DFT results

PtZnGa (F-43m, No. 216) was studied in PBEsol, Reuss's bound at 300 K, where its BR (300 K, PBEsol) equals 123.4 GPa. Cs₂KIrO₆ (Fm-3m, No. 225) was studied in DFT-r2SCAN, where its V/N equals 18.1 Å³/atom. Within DFT-r2SCAN, Fe₃B₂ (Cmmm, No. 65) is found to have a net magnetic moment μ of 1.44 μ_B/atom. Within DFT-r2SCAN, Ni₂MnO₄ (Imma, No. 74) is found to have a theoretical density of 5.71 g cm⁻³, a formation energy with respect to competing phases of 154 meV/atom, a cohesive energy of 4.84 eV/atom and a total DOS at the Fermi energy of 0.25 per eV per atom. LiAlSiO4 (I212121) was studied in DFT-r2SCAN, where its theoretical density equals 2.95 g cm⁻³, its formation energy with respect to competing phases equals 66 meV/atom and its cohesive energy equals 6.00 eV/atom. Experimentally, LiAlSiO4 (α-eucryptite) has a density of 2.67 g/cm³. Within DFT-HSE06, SrCuSbOSe2 (P21/m) is found to have a theoretical lowest direct bandgap of 2.06 eV. Cu₄GeO₈ (F-43m, No. 216) was studied in DFT-r2SCAN, where its V/N equals 10.5 Å³/atom. Ca₂P₂S₆ (P2₁/c, No. 14) was studied in r²SCAN+rVV10, where its V/N equals 21.7 Å³/atom. Within DFT-r2SCAN, SrMgSi (P4/nmm, No. 129) is found to have a theoretical energy gap of 0.00 eV. Within DFT-PBE, BaSc(BO₃)(CO₃) (R3c, No. 161) is found to have a V/N of 13.3 Å³/atom. Within DFT-r2SCAN, Sr₂Cu₃As₄ (P-4m2, No. 115) is found to have a theoretical energy gap of 0.00 eV. La₂Lu₃Pb₃ (P6₃/mcm, No. 193) was studied in DFT-r2SCAN, where its theoretical density equals 9.61 g cm⁻³, its cohesive energy equals 4.24 eV/atom and its total DOS at the Fermi energy equals 0.475 per eV per atom. Within DFT-r2SCAN, SrS2 (I4/mcm) is found to have an optical dielectric constant calculated with r2SCAN of 4.94. BPH₂F₆ (P1, No. 1) was studied in DFT-HSE06, where its theoretical lowest direct bandgap equals 9.41 eV. Within DFT-r2SCAN, HfNbPt₂ (Amm2, No. 38) is found to have a V/N of 17.9 Å³/atom. Within r²SCAN+rVV10, Bi₂OCl₂F₂ (P-1, No. 2) is found to have a V/N of 19.5 Å³/atom. Rb₃LuV₂O₈ (P-3m1, No. 164) was studied in r²SCAN+rVV10, where its theoretical density equals 4.68 g cm⁻³, its formation energy with respect to competing phases equals -36 meV/atom and its cohesive energy equals 5.67 eV/atom. V₃W₂Os₃ (Pm, No. 6) was studied in DFT-r2SCAN, where its net magnetic moment μ equals 0.00 μ_B/atom. Within r²SCAN+rVV10, TeI₂ (tellurium(II) iodide) (P-3m1, No. 164) is found to have a V/N of 44.0 Å³/atom. Within r²SCAN+rVV10, AuTaF₈ (P-1, No. 2) is found to have a V/N of 13.6 Å³/atom. K₂HgTe₂ (Ibam, No. 72) was studied in r²SCAN+rVV10, where its theoretical density equals 4.72 g cm⁻³ and its cohesive energy equals 2.40 eV/atom. Within r²SCAN+U, Ba2LuUO6 (Fm-3m) is found to have a theoretical density of 7.98 g cm⁻³ and a formation energy with respect to competing phases of 16 meV/atom. Within r²SCAN+U+rVV10, Rb₂NiFeCl₆ (P4/mmm, No. 123) is found to have a theoretical density of 3.53 g cm⁻³ and a formation energy with respect to competing phases of 29 meV/atom. Within DFT-PBE, CsZnSb₂ (P4/nmm, No. 129) is found to have a formation enthalpy of -0.26 eV/atom. Within DFT-r2SCAN, La5Mg (R32) is found to have a formation enthalpy of -0.04 eV/atom. AgCrSe₂ (silver chromium diselenide) (R3m, No. 160) was studied in r²SCAN+rVV10, where its theoretical density equals 6.33 g cm⁻³, its formation energy with respect to competing phases equals 1 meV/atom and its cohesive energy equals 3.65 eV/atom. La₈Ni₅Al₃I₃ (P-6m2, No. 187) was studied in DFT-r2SCAN, where its formation enthalpy equals -0.72 eV/atom. Within DFT-r2SCAN, AcPtAl (P2₁3, No. 198) is found to have a net magnetic moment μ of 0.00 μ_B/atom. Within DFT-PBEsol, RbK₃ZnO₃ (P1, No. 1) is found to have a theoretical density of 3.15 g cm⁻³. Within r²SCAN+rVV10, CsGdHgS3 (Cmcm) is found to have a largest local moment of 6.96 μB, a net magnetization of 0.00 T and an energy of the lowest non-ferromagnetic order relative to the ferromagnetic state of -2 meV per magnetic atom. Within r²SCAN+rVV10, Bi₂Te₃ (dibismuth tritelluride) (P6₃/mmc, No. 194) (no spin) is found to have a compression modulus of 28 GPa. In experiments on Bi2Te3 (R-3m), the bulk modulus is 28.1 GPa (powder, equation-of-state fit below 3.2 GPa). Cs4RaSbBr3 (R3m) was studied in r²SCAN+rVV10, where its theoretical density equals 4.67 g cm⁻³, its formation energy with respect to competing phases equals 107 meV/atom and its cohesive energy equals 2.92 eV/atom.